Simulation summary

Compound, Symmetry, Case, Functional, Atomic volume [Å³/atom], experiment
Pt₃S₅O, "R3, #146", -, r2SCAN+D3(BJ), 17.4, -
wurtzite aluminum nitride, -, biaxially strained by -3.6% in the (10-10) plane, PBEsol, 10.0, unstrained AlN (P63mc): volume = 10.43 Å³/atom (diffraction)
Fe3CoNi, Cmcm, -, r²SCAN, 11.4, -
InGaAl₄N₃P₃, "Cm, #8", under uniaxial strain of -1.5% in the [100] direction, PBEsol, 15.6, -